{"compound": "O4 Rh1 Ta1", "space_group": "I4_1md", "method": "r²SCAN", "lattice constant a [Å]": 6.687, "lattice constant c [Å]": 6.047, "density [g/cm³]": 8.546, "mean distance to the nearest neighbour [Å]": 1.971, "shortest distance between two atoms [Å]": 1.927}
{"compound": "β-lead(II) oxide", "space_group": "Pbcm", "method": "PBE+D3(BJ)", "lattice constant a [Å]": 5.874, "lattice constant b [Å]": 5.533, "lattice constant c [Å]": 4.790, "density [g/cm³]": 9.524, "mean distance to the nearest neighbour [Å]": 2.256, "mean spacing of the layers [Å]": 5.874, "measured": "a = 5.893, b = 5.49, c = 4.753 Å (diffraction, on the paper's own axes), density 9.64 g/cm³ (massicot (orthorhombic))"}
{"compound": "Al1 Ga1 In2 Sb4", "space_group": "Cm", "method": "r²SCAN", "lattice constant a [Å]": 14.87, "lattice constant b [Å]": 4.490, "lattice constant c [Å]": 7.787, "density [g/cm³]": 5.273, "mean distance to the nearest neighbour [Å]": 2.706, "β of the conventional cell [°]": 99.93}
{"compound": "cerium", "space_group": "Fm-3m", "method": "GGA-PBEsol", "lattice constant a [Å]": 4.571, "measured": "a = 4.82 Å (dense fcc (low-temperature), below 100 K)"}
{"compound": "Bi1 Sb3 Te6", "system": "nanosheet", "method": "GGA-PBEsol", "lattice constant a [Å]": 4.259, "lattice constant b [Å]": 7.399, "mean distance to the nearest neighbour [Å]": 3.009, "height between the outermost atoms [Å]": 7.409, "mean distance from Te to its 3 nearest neighbours [Å]": 3.046}
{"compound": "Ga1 O3 Sc1", "space_group": "R3c", "system": "Hg-for-Ga substitution, 1/8 substitution", "method": "GGA-PBE", "lattice constant a [Å]": 5.279, "lattice constant c [Å]": 14.23, "mean distance from the doped site to its 6 nearest neighbours [Å]": 2.338, "change in volume per atom [%]": 3.848}
{"compound": "As2 In3 P1", "space_group": "Imm2", "system": "Ge-for-In substitution (next to 2 As and 2 P), with 6.67% germanium", "method": "r²SCAN", "lattice constant a [Å]": 4.260, "lattice constant b [Å]": 12.82, "lattice constant c [Å]": 6.025, "mean distance from the doped site to its 4 nearest neighbours [Å]": 2.499, "change in volume per atom [%]": -0.414}
{"compound": "zirconium trichloride", "space_group": "P6_3/mcm", "system": "biaxially strained by +1.6% in the (0001) plane", "method": "rev-vdW-DF2", "lattice constant a [Å]": 6.468, "lattice constant c [Å]": 6.021, "measured": "unstrained ZrCl3 (P63/mcm): a = 6.384, c = 6.134 Å (powder, Guinier X-ray diffraction)"}
{"compound": "S1 Se3 W2", "space_group": "P-1", "method": "r2SCAN+D3(BJ)", "lattice constant a [Å]": 3.266, "lattice constant b [Å]": 5.652, "lattice constant c [Å]": 13.32}
{"compound": "C2 Pb1 Si1", "space_group": "P3m1", "method": "GGA-PBE", "lattice constant a [Å]": 3.406, "lattice constant c [Å]": 5.702, "density [g/cm³]": 7.515, "mean distance to the nearest neighbour [Å]": 1.988, "shortest distance between two atoms [Å]": 1.859}
{"compound": "ilmenite-type zinc metagermanate", "system": "B-for-Ge substitution, with 12.5% boron", "method": "GGA-PBE", "lattice constant a [Å]": 5.010, "lattice constant c [Å]": 14.18, "mean distance from the doped site to its 6 nearest neighbours [Å]": 2.148, "change in volume per atom [%]": -0.730}
{"compound": "TiSiGe", "space_group": "F222", "method": "GGA-PBEsol", "lattice constant a [Å]": 4.881, "lattice constant b [Å]": 8.356, "lattice constant c [Å]": 8.632, "density [g/cm³]": 5.606, "mean distance to the nearest neighbour [Å]": 2.575, "shortest distance between two atoms [Å]": 2.574}
{"compound": "Hf1 S1 Si1", "space_group": "P4/nmm", "method": "GGA-PBEsol", "lattice constant a [Å]": 3.487, "density [g/cm³]": 8.173, "mean distance to the nearest neighbour [Å]": 2.571, "mean distance from Hf to its 9 nearest neighbours [Å]": 2.705, "measured": "a = 3.52, c = 8 Å (tetragonal PbFCl type)"}
{"compound": "2H-LiNbS2", "method": "GGA-PBE", "lattice constant a [Å]": 3.371, "lattice constant c [Å]": 12.91, "measured": "a = 3.331, c = 12.9 Å (diffraction)"}
{"compound": "Bi1 In2", "space_group": "P6_3/mmc", "method": "LDA", "lattice constant a [Å]": 5.406, "lattice constant c [Å]": 6.377, "measured": "a = 5.496, c = 6.579 Å (C7)"}
{"compound": "TaRe", "space_group": "Cmmm", "method": "LDA", "lattice constant a [Å]": 3.143, "lattice constant b [Å]": 4.508, "lattice constant c [Å]": 4.407, "density [g/cm³]": 19.53, "mean distance to the nearest neighbour [Å]": 2.706, "shortest distance between two atoms [Å]": 2.706}
{"compound": "wurtzite silicon carbide", "system": "P-for-Si substitution, 1/18 substitution", "method": "GGA-PBEsol", "lattice constant a [Å]": 3.080, "lattice constant c [Å]": 5.023, "mean distance from the doped site to its 4 nearest neighbours [Å]": 1.828, "change in volume per atom [%]": -0.409}
{"compound": "Ge3 Si2 Sn1", "space_group": "Pmn2_1", "method": "r²SCAN", "lattice constant a [Å]": 4.050, "lattice constant b [Å]": 12.21, "lattice constant c [Å]": 5.708}
{"compound": "SnSi3C4", "space_group": "P-43m", "system": "Ga substituting for Sn, 1 in 8", "method": "r²SCAN", "lattice constant a [Å]": 4.514, "mean distance from the doped site to its 4 nearest neighbours [Å]": 2.012, "change in volume per atom [%]": -0.800}
{"compound": "Sn2GePb", "space_group": "P3m1", "method": "r²SCAN", "lattice constant a [Å]": 4.549, "lattice constant c [Å]": 7.500, "density [g/cm³]": 6.390, "mean distance to the nearest neighbour [Å]": 2.733, "mean distance from Pb to its 4 nearest neighbours [Å]": 2.812}
{"compound": "Ge2 S1 Se3 Sn2", "space_group": "Pm", "method": "r2SCAN+rVV10", "lattice constant a [Å]": 4.572, "lattice constant b [Å]": 3.913, "lattice constant c [Å]": 11.16, "β of the conventional cell [°]": 90.00}
{"compound": "nickel orthotellurate", "space_group": "R3", "system": "N-for-O substitution (site 2 of 2), 1/24 substitution", "method": "GGA-PBEsol", "remark": "not the ground state", "lattice constant a [Å]": 5.076, "lattice constant c [Å]": 13.68, "mean distance from the doped site to its 4 nearest neighbours [Å]": 1.957, "change in volume per atom [%]": -0.369}
{"compound": "half-Heusler LuNiSb", "space_group": "F-43m", "system": "Hf-for-Lu substitution, 1/8 substitution", "method": "GGA-PBEsol", "lattice constant a [Å]": 6.161, "mean distance from the doped site to its 4 nearest neighbours [Å]": 2.579, "change in volume per atom [%]": -1.061}
{"compound": "Al1 Ga3 P4", "space_group": "Cm", "method": "GGA-PBE", "lattice constant a [Å]": 6.741, "lattice constant b [Å]": 3.894, "lattice constant c [Å]": 12.91, "density [g/cm³]": 3.584, "mean distance to the nearest neighbour [Å]": 2.382, "mean distance from Al to its 4 nearest neighbours [Å]": 2.381}
{"compound": "spinel ZnGa2O4", "space_group": "Fd-3m", "system": "N substituting for O, 12.5% N", "method": "GGA-PBE", "lattice constant a [Å]": 8.485, "mean distance from the doped site to its 4 nearest neighbours [Å]": 2.005, "change in volume per atom [%]": 0.747}
{"compound": "Ru1 Ta1", "space_group": "R-3m", "system": "Ti-for-Ta substitution, 1/16 substitution", "method": "GGA-PBEsol", "lattice constant a [Å]": 2.925, "lattice constant c [Å]": 12.71, "mean distance from the doped site to its 12 nearest neighbours [Å]": 2.792, "change in volume per atom [%]": -0.268}
{"compound": "Ba1 Hf2 O6 Sr1", "space_group": "P4/mmm", "method": "GGA-PBE", "lattice constant a [Å]": 4.179, "lattice constant c [Å]": 8.358, "density [g/cm³]": 7.711, "mean distance to the nearest neighbour [Å]": 2.253, "mean distance from Ba to its 12 nearest neighbours [Å]": 2.981}
{"compound": "Li1 Na1 Nb1 O6 Ta1", "space_group": "C2", "method": "GGA-PBE", "lattice constant a [Å]": 5.179, "lattice constant b [Å]": 9.744, "lattice constant c [Å]": 5.373}
{"compound": "Br1 Cu1 Te2", "space_group": "P2_1/c", "method": "GGA-PBE", "lattice constant a [Å]": 8.414, "lattice constant b [Å]": 5.239, "lattice constant c [Å]": 12.75, "density [g/cm³]": 5.181, "mean distance to the nearest neighbour [Å]": 2.525, "β of the conventional cell [°]": 114.6, "measured": "a = 8.345, b = 4.928, c = 15.733 Å (single crystal, 293 K, single-crystal X-ray diffraction, on the paper's own axes)"}
{"compound": "cobalt", "system": "(111) slab, ≈10-Å-thick layer", "method": "GGA-PBE", "remark": "doubtful", "lattice constant a [Å]": 2.443}
{"compound": "Nb1 Ru2 Ti1", "space_group": "Fm-3m", "system": "Fe-for-Ru substitution, 1/16 substitution", "method": "GGA-PBE", "lattice constant a [Å]": 6.247, "mean distance from the doped site to its 8 nearest neighbours [Å]": 2.656, "change in volume per atom [%]": -0.409}
{"compound": "δ3-molybdenum mononitride", "method": "GGA-PBE", "lattice constant a [Å]": 5.745, "lattice constant c [Å]": 5.672, "measured": "a = 5.725, c = 5.608 Å (hexagonal, superstructure cell with doubled axes)"}